Calculated properties

According to r2SCAN, As substituting for Si (next to 3 Hf, 2 Si and 4 Ti) in HfTiSi2 (Pmn21) (1 in 16) has a cell parameter a of 3.711 Å, a unit-cell edge length b of 6.688 Å, a c-axis lattice parameter of 5.127 Å, an average nearest-neighbor distance at the 9-coordinate dopant site of 2.663 Å and a lattice volume change on a per-atom basis of 0.388 %.
According to PBEsol, Si₃Ge₇ (R3m, no. 160) has a cell parameter a of 3.966 Å and a c-axis lattice parameter of 48.52 Å.
According to rev-vdW-DF2, TaWTe₄ (P6̄m2, no. 187) has a cell parameter a of 3.603 Å and a c-axis lattice parameter of 13.98 Å.
At the PBE level, rock-salt yttrium monoxide shows a cell parameter a of 4.822 Å, a density ρ of 6.216 g/cm^3, a mean nearest-neighbor separation of 2.411 Å and a shortest nearest-neighbor distance of 2.411 Å. Measurements on it find a = 4.872 Å (polycrystal, X-ray diffraction of pellets).
At the LDA level, a hafnium atom occupying a niobium lattice site (Hf_Nb) (next to 3 C and 3 O) in Nb₂CO (P6̄2m, no. 189) (x_Hf = 5.56%) shows a cell parameter a of 5.226 Å, a c-axis lattice parameter of 5.826 Å, an average nearest-neighbor distance at the 6-coordinate dopant site of 2.192 Å and a lattice volume change on a per-atom basis of 0.436 %.
According to PBE, Ga₅AsSb₄ (Imm2, no. 44) has a cell parameter a of 4.338 Å, a unit-cell edge length b of 21.65 Å, a c-axis lattice parameter of 6.108 Å, a density ρ of 5.271 g/cm^3, a mean nearest-neighbor separation of 2.613 Å and a shortest nearest-neighbor distance of 2.506 Å.
At the PBE level, C-type gadolinia shows a cell parameter a of 10.85 Å. As measured, it has a = 10.813 Å.
According to PBE+D3(BJ), an antimony atom occupying a selenium lattice site (Sb_Se) (4-fold site) in K₄SrSe₂F₂ (P4/mmm, no. 123) (x_Sb = 12.5%) has a cell parameter a of 4.765 Å and an average nearest-neighbor distance at the 4-coordinate dopant site of 3.497 Å.